First-principles data

tetragonal LiTiO2 (I4_1/amd), Zr substituting for Ti (ZrTi), site fraction 1/8 by GGA-PBE -> lattice constant a 4.110 Å, cell parameter along the c axis 8.570 Å, average of the 6 shortest interatomic distances from the doping site 2.122 Å, relative change in volume per atom 2.753 %
hexagonal diamond (carbon) by GGA-PBEsol -> computed E_g 3.1 eV; vs expt.: C (phase not stated): band gap = 5.4 eV
Mg2TiSiO6 (R3), neutral Ti vacancy, 40-atom cell, from the pure elements by GGA-PBEsol -> E_form 14.6 eV
monoclinic PdIr3Si4 (Pm) by GGA-PBEsol -> density of states within about 0.4 eV of the Fermi energy 0.237 states/eV per atom
orthorhombic In2Ga5P7 (Imm2), neutral In monovacancy (VIn), 28-atom host supercell by PBEsol+D3(BJ) (remark: doubtful) -> total spin moment m_s of the cell 0.913 μB
monoclinic Fe5Ni2 (C2/m), (100) surface, thickness t = 4.1 Å by GGA-PBE -> net magnetization 2.2 Bohr magnetons per atom
tetragonal ordered Cs0.5K0.5HF2 (I422), (100) surface, thickness t = 8.9 Å by PBE+D3(BJ) (remark: doubtful: it includes the strain energy of another functional's geometry) -> specific surface energy 0.2 J m-2
TaIrCo2 (P4/mmm), Ag substituting for Ir, 1 in 8 by GGA-PBE -> substitutional energy 2.0 eV
monoclinic ordered Si0.5Ge0.5 (P2_1/m), neutral Si antisite on the Ge site (SiGe) (next to 1 Ge and 3 Si), in-plane biaxial strain of +2%, (001) orientation (pseudocubic {110}), 64-atom simulation cell by HSE06@PBE -> computed max. energy gap near E_F 0.924 eV, computed HOMO-LUMO energy gap ΔE_HL 0.924 eV; vs expt.: Si0.5Ge0.5 (alloy, amorphous): optical gap = 1.45 eV (film, hydrogenated a-Si,Ge:H, about 50 at.% Ge, glow discharge, Tauc plot)
monoclinic PtNiCu2 (C2/m), (010) surface, thickness t = 5.3 Å by GGA-PBEsol -> density of states within about 0.2 eV of the Fermi energy 1.346 states/eV per atom
Ag2Cu, (0001) slab, slab thickness ca. 13 Å, Miller indices {111} in the underlying cubic lattice, Cd substitution at the outermost Ag positions by GGA-PBEsol (remark: doubtful: the k-mesh, or the interpolation on it, may be too coarse) -> work function 4.3 eV
tetragonal YNi2Ge2 (I4/mmm), (100) surface, thickness t = 8.1 Å by LDA -> work function 4.3 eV
ordered W0.5Mo0.5S2, free-standing 2D crystal by GGA-PBEsol -> ionization energy 5.7 eV
KScBr4 (Cmmm) by GGA-PBEsol -> harmonic mean of the directional hole effective masses 2.230 m0
hexagonal BP (boron phosphide) (P6_3/mmc), free-standing 2D crystal, 2-layer-thick film by LDA -> energy of cleavage 0.2 J m-2
Y2TaNbO8 (C2), neutral Nb vacancy, 48-atom cell, from the pure elements by GGA-PBE (remark: doubtful: it includes the strain energy of another functional's geometry) -> E_form 16.0 eV
trigonal Zr3TaAl2C2 (P3m1), N substituting for C (NC) (next to 6 Zr), site fraction 1/8 by MACE-MPA-0 (machine-learned potential) -> substitutional energy -1.6 eV
orthorhombic ordered Sn0.5Si0.5O2 (Cmmm), +0.8% biaxial strain in the (001) plane, {001} in the parent tetragonal cell by GGA-PBEsol -> computed max. energy gap near E_F 1.942 eV, computed HOMO-LUMO energy gap ΔE_HL 1.942 eV
monoclinic Ge2Sb2Te5 (GST-225) (Cm), (010) surface, thickness t = 12.0 Å by r²SCAN -> specific surface energy 0.1 J m-2
monoclinic MgAg2 (C2/m) by AM05 -> density of states within about 0.4 eV of the Fermi energy 0.300 states/eV per atom
monoclinic Ga3Al3AsP5 (Cm) by PBE+D3(BJ) (remark: doubtful) -> electron band mass 0.36 m0
orthorhombic ordered TaAs0.5P0.5 (Imm2) by GGA-PBE -> lowest optical phonon frequency at Γ (imaginary shown as negative) 126.5 cm⁻¹
trigonal TiVS2Se2 (P3m1) by LDA -> density of states within about 0.4 eV of the Fermi energy 0.590 states/eV per atom, spin polarisation in the vicinity of the Fermi level -3.04 %, largest atomic spin magnetic moment 0.492 μB
Ga4Se3S (Cm), sheet, 1 layer by HSE06@PBE (remark: doubtful) -> electron affinity (EA) 3.3 eV
TiZrO4 (I41/a) by WC -> average volume per atom 11 A^3/atom
orthorhombic CoNiB (Fmmm) by GGA-PBE -> net magnetization 0.2 Bohr magnetons per atom
monoclinic AgCu2Al3O6 (C2/m), (100) surface, thickness t = 19.4 Å by GGA-PBEsol -> ionization energy 5.6 eV
dhcp cobalt by GGA-PBEsol -> density of states within about 0.2 eV of the Fermi energy 0.921 states/eV per atom, average band velocity magnitude at E_F 3.229 10⁵ m/s, spin polarisation in the vicinity of the Fermi level -65.47 %, largest atomic spin magnetic moment 1.699 μB; vs expt.: Co (phase not stated): ordered moment = 1.71 μB (for Co, net of 3d and 4s parts, neutron diffraction)
Hf2ZrS3Se3, neutral S-on-Se antisite (next to 1 Hf and 2 Zr) in a sheet, 27-atom cell by GGA-PBEsol -> height difference Δz between the highest and lowest atoms 3.211 Å, mean outward relaxation of the nearest neighbours around the defect -0.018 Å, maximum host-atom displacement Δr_max 0.025 Å
tetragonal ordered Ge0.5SiSn0.5C (I-4m2), (100) surface, thickness t = 5.2 Å by GGA-PBEsol -> specific surface energy 1.5 J m-2
rutile stannic oxide, (100) surface, thickness t = 11.9 Å by RPBE -> ionization energy 7.7 eV; vs expt.: SnO2 (rutile, P42/mnm): ionisation energy = 8.5 eV
hexagonal Co3Si (P6_3/mmc) by MACE-MPA-0 (machine-learned potential) -> average volume per atom 11 A^3/atom